{"formula": "CsRbH2I4", "sg": "I422", "xc": "PBEsol", "computed lowest direct band-gap energy E_dir [eV]": 3.826}
{"formula": "K2ThCl4IBr", "sg": "Cm", "xc": "HSE06", "computed lowest direct band-gap energy E_dir [eV]": 5.509}
{"formula": "orthorhombic KCaBr3", "sg": "Cmcm", "case": "-2.25% biaxial strain parallel to (001), zero out-of-plane strain", "xc": "PBEsol", "computed lowest direct band-gap energy E_dir [eV]": 4.504}
{"formula": "orthorhombic AlNbO4", "sg": "Pnc2", "case": "[100] axis strained uniaxially by +1.6%", "xc": "TM", "computed lowest direct band-gap energy E_dir [eV]": 3.341}
{"formula": "trigonal B3P2Sb", "sg": "P3m1", "xc": "HSE06", "computed lowest direct band-gap energy E_dir [eV]": 1.954}
{"formula": "orthorhombic Ca2Al2Se5", "sg": "Ima2", "xc": "HSE06", "computed lowest direct band-gap energy E_dir [eV]": 1.512, "hole conductivity effective mass (directional harmonic mean) [mₑ]": 0.514}
{"formula": "Ga3AlPAs3", "sg": "Pmm2", "case": "+1.5% biaxial strain in the (001) plane, other dimensions held", "xc": "revM06", "computed lowest direct band-gap energy E_dir [eV]": 3.078}
{"formula": "trigonal GaB2P3", "sg": "P3m1", "case": "(0001)-plane biaxial strain: +0.8%", "xc": "LDA", "remark": "doubtful: the gap is so narrow that the bands may be crossed or inverted", "computed lowest direct band-gap energy E_dir [eV]": 1.224}
{"formula": "monoclinic SnTiO3", "sg": "P2_1/m", "xc": "HSE06", "computed lowest direct band-gap energy E_dir [eV]": 3.275}
{"formula": "CuAl2Se3I", "sg": "Cm", "case": "at 4 GPa", "xc": "HSE12s+SOC", "computed lowest direct band-gap energy E_dir [eV]": 2.521}
{"formula": "LaBN2", "sg": "R-3m", "case": "-1.5% biaxial strain in the (10-10) plane", "xc": "PBEsol", "computed lowest direct band-gap energy E_dir [eV]": 3.155}
{"formula": "CdSc4P4S", "sg": "R3m", "xc": "PBE0", "computed lowest direct band-gap energy E_dir [eV]": 2.950}
{"formula": "tetragonal Rb2SeCl4IBr", "sg": "I4mm", "xc": "DD-r2SCANH", "computed lowest direct band-gap energy E_dir [eV]": 3.586}
{"formula": "orthorhombic CaGa2Se2Te2", "sg": "Cccm", "xc": "PBE0", "computed lowest direct band-gap energy E_dir [eV]": 2.622}
{"formula": "Zn2Ge2P3Sb", "sg": "C2", "case": "-3.6% uniaxial strain along [010]", "xc": "PBEsol", "computed lowest direct band-gap energy E_dir [eV]": 0.556}
{"formula": "ZrS2", "sg": "P21/m", "xc": "HSEsol", "computed lowest direct band-gap energy E_dir [eV]": 1.936}
{"formula": "SiO2", "sg": "P1", "xc": "vdW-DF-cx", "computed lowest direct band-gap energy E_dir [eV]": 6.339, "measured": "SiO2 (P42/mnm): optical gap = 8.75 eV (single crystal, 290 K, optical absorption threshold)"}
{"formula": "SrHe2TiF6", "sg": "Fm-3m", "case": "on the lattice of CaHe2TiF6", "xc": "HSE06", "computed lowest direct band-gap energy E_dir [eV]": 7.567}
{"formula": "tetragonal Ba3Sc2O6", "sg": "I4/mmm", "xc": "vdW-DF-C09", "computed lowest direct band-gap energy E_dir [eV]": 1.921}
{"formula": "tetragonal OsGaAl", "sg": "I4mm", "xc": "HSE03", "computed lowest direct band-gap energy E_dir [eV]": 1.821}
{"formula": "monoclinic IrSnTe", "sg": "P2_1/c", "case": "(001)-plane biaxial strain: -4.5%", "xc": "HISS+SOC", "computed lowest direct band-gap energy E_dir [eV]": 1.348, "strain energy [meV/atom]": 89.65, "average in-plane stress (tensile positive) [GPa]": -15.27}
{"formula": "tetragonal Cs2NaAsBr2Cl4", "sg": "I4/mmm", "xc": "MS-B86bl", "computed lowest direct band-gap energy E_dir [eV]": 3.250}
{"formula": "monoclinic YAgSe2", "sg": "C2/m", "case": "(010)-plane biaxial strain: +0.5%", "xc": "r2SCAN", "computed lowest direct band-gap energy E_dir [eV]": 2.139}
{"formula": "γ-Si3N4", "sg": "Fd-3m", "xc": "r2SCAN", "computed lowest direct band-gap energy E_dir [eV]": 4.050, "measured": "band gap = 4.8 eV (cubic spinel, powder, soft X-ray absorption and emission spectroscopy)"}